Calculated properties

[GGA-PBE] (001)-oriented Nb5Sb4 surface in I4/m, slab thickness = 3.6 Å: surface energy = 1.43 J/m²
[GGA-PBEsol] GeSi3 in C2/m, (100) surface, 12.7 Å film, hydrogen-capped: ionization energy = 4.64 eV
[HSE06@PBE] (001)-oriented Cd2ClP3 surface in C2/c, slab thickness = 11.3 Å: electron affinity = 5.02 eV
[GGA-PBEsol] SnTe in R-3m, ultrathin sheet, 2-layer: ionization energy = 4.33 eV
[DFT-LDA] CoNiSi4 in P4/mmm: density of states within about 0.2 eV of the Fermi level = 0.184 states/eV per atom
[GGA-PBEsol] scheelite SrWO4 in I41/a, (001) surface, 5.9 Å film: calculated band gap = 4.52 eV
[r²SCAN] CuInS2 in P63/mmc: calculated band gap = 1.28 eV; vs observed: CuInS2 (chalcopyrite, I-42d): band gap 1.5 eV (298 K)
[r2SCAN+rVV10] geikielite (MgTiO3) in R-3, Nb substituting for Ti, 12.5% Nb: net spin moment of the cell = 1 μB, largest spin moment on one atom = 0.140 μB
[HSEsol] CrNbSSe3, ultrathin sheet: magnetic moment = 0.48 μB per atom
[PBE+D3(BJ)] InSb3Se3Te3 in Cm, ultrathin sheet, 1L nanosheet: mean distance to the nearest neighbour = 2.846 Å, height between the outermost atoms = 7.307 Å, lattice constant a = 4.129 Å, lattice constant b = 7.092 Å
[GGA-PBE] (111)-oriented Au surface in Fm-3m, slab thickness = 7.1 Å: work function = 5.18 eV; vs observed: work function 5.5 eV ((111) face, two-photon photoemission)
[MEAM (force field)] CoCu3 in R-3m: volume = 11.7 Å³ per atom
[SevenNet-l3i5 (machine-learned potential)] NaAlGe in P4/nmm: formation energy = -0.21 eV per atom
[r2SCAN+D3(BJ)-ATM] HfTiGe2Si2 in F222, Sc substituting for Hf, 12.5% Sc: density of states within about 0.4 eV of the Fermi level = 0.322 states/eV per atom
[GGA-PBE] GeSc2Se2Te2 in Imm2: calculated band gap = 0.40 eV
[GGA-PBE] Hf3S4 in C2/m, (001) surface, 5.6 Å film: density of states within about 0.2 eV of the Fermi level = 0.353 states/eV per atom
[PET-OMat-S (machine-learned potential)] Mo3NbSe8 in Pmm2 (remark: doubtful: it includes the strain energy of another functional's geometry): formation energy = -0.71 eV per atom
[r²SCAN] B2 ScAl in Pm-3m, (110) surface, 7.1 Å film: density of states within about 0.2 eV of the Fermi level = 0.908 states/eV per atom
[r²SCAN] (010)-oriented As3Ga2In surface in Imm2, slab thickness = 6.2 Å: ionization energy = 5.24 eV
[BLYP] (11-20)-oriented ordered Sc0.5Al0.5N surface in R3m, slab thickness = 8.2 Å: electron affinity = 2.13 eV
[GGA-PBE] (11-20)-oriented ordered Ga0.75Al0.25N surface in P3m1, slab thickness = 4.8 Å: electron affinity = 4.17 eV
[r²SCAN] Cl6CsNi2Rb in P-6m2 (remark: doubtful): hole mass (harmonic mean over directions) = 1.545 m_e
[DFT-LDA] Sb2Te3 in R-3m, sheet, 1 layer: electron effective mass = 0.09 electron masses
[HSE06@PBE] tetragonal GeO2, As_O, on 1 of 16 sublattice sites (remark: doubtful): calculated widest gap near the Fermi level = 1.297 eV; vs observed: undoped GeO2 (rutile, P42/mnm): band gap 4.68 eV